First-principles data

Compound & Space group & observed & Method & Result \\
\hline
Al9Ni2Ba & #191 & - & GGA-PBE & heat of formation -0.37 eV atom⁻¹ \\
diamond-cubic Ge & Fd-3m & volume = 22.64 Å³/atom (298 K, diffraction) & optB88-vdW & average volume per atom 23.8 Å³ per atom \\